Calculated properties

compound	space group	case	theory	atomic volume [Å³ per atom]	experimental value
Nb3WO8	C2/m	+0.75% strain applied along the [010] axis	DFT (PBE)	11.8	-
In2Si2O7 (indium disilicate)	C2/m	+2.4% strain applied along the [100] axis	PET-OMat-S (machine-learned potential)	12.5	unstrained In2Si2O7 (C2/m): volume = 11.89 Å³/atom (300 K, diffraction)
BaFe2S3	Cmcm	-	DFT-LDA	18.2	-
ordered Zr0.5Ti0.5O2	Cmmm	(100) biaxial strain, ε = +1.6%	rigid-ion Morse (force field)	11.9	-
HfTi2W3N6	P3m1	+1% biaxial strain in the (0001) plane	DFT (PBEsol)	10.2	-
Mg2Pb3Se5	I4/mmm	-0.8% uniaxial strain along [100]	DFT (PBE)	26.8	-
Pb3C2Ge	P3m1	at 2 GPa	PET-OMAD-S (machine-learned potential)	21.4	-
PtSi (platinum silicide)	Pm-3m	-	revTPSS	14.1	PtSi (Pnma): volume = 14.79 Å³/atom (diffraction)
NaS (sodium disulfide)	Fm-3m	at 6 GPa	r2SCAN meta-GGA	19.2	NaS (R-3m) at ambient pressure: volume = 26.23 Å³/atom (diffraction)
Nb4C3	R3m	-	DFT (PBE)	12.7	-
In (indium)	Pm-3m	-	SCAN	27.3	In (I4/mmm): volume = 26.02 Å³/atom (diffraction)
LaLuAl2O6	P-3m1	-	DFT (PBE)	12.5	-
Ni2CuAl3	P4mm	+0.8% strain applied along the [001] axis	MACE-MPA-0 (machine-learned potential)	12.6	-
Sn5Pb7Si4	P3m1	-	rSCAN	33.8	-
Au3Cu5Sb8	P-3m1	(0001) biaxial strain, ε = -1%	r2SCAN meta-GGA	20.7	-
B2 LuIr	Pm-3m	-	DFT (PBEsol)	18.2	volume = 18.50 Å³/atom (diffraction)
ordered Sn0.5Ge0.5Se	P4/mmm	-	r2SCAN meta-GGA	24.8	-
Ag3Cu3Sn2	Pm	-0.75% uniaxial strain along [010]	PET-OMAD-S (machine-learned potential)	16.0	-
InB5N3P3	Amm2	-	rVV10	15.9	-
ordered SrZr0.5Hf0.5O3	I4/m	-	DFT (PBE)	14.1	-
CrMoN2	P-3m1	-	TPSS	9.1	-
MnCl2	C2/m	+1% uniaxial strain along [100]	rev-vdW-DF2	22.2	-
CdCu4O5	I-4m2	-	DFT (PBEsol)	12.0	-
SiGe5N8	Pm	-1.2% biaxial strain in the (001) plane	CHGNet 0.3.0 (machine-learned potential)	12.3	-
AgCu2Al	F-43m	at 6 GPa	WC	13.1	-
BaMg2P2	P-3m1	-	PET-OMat-S (machine-learned potential)	25.5	-
ZrTiSe4	P-3m1	-	PBE+D3(BJ)	22.3	ZrTiSe4 (P2/m): volume = 23.13 Å³/atom (diffraction)
MnZnO2	P3m1	-	rigid-ion Morse (force field)	12.7	-
ordered AlP0.2As0.4Sb0.4	Cm	-	DFT (PBE)	25.4	-
CaCN2 (calcium cyanamide)	R-3m	-	PET-OMAD-S (machine-learned potential)	14.3	volume = 14.54 Å³/atom (diffraction)
PdCuNiSn	Pmn21	-	MACE-MPA-0 (machine-learned potential)	14.5	-
ZnSiN2 (zinc silicon nitride)	P3m1	-	SevenNet-l3i5 (machine-learned potential)	10.8	-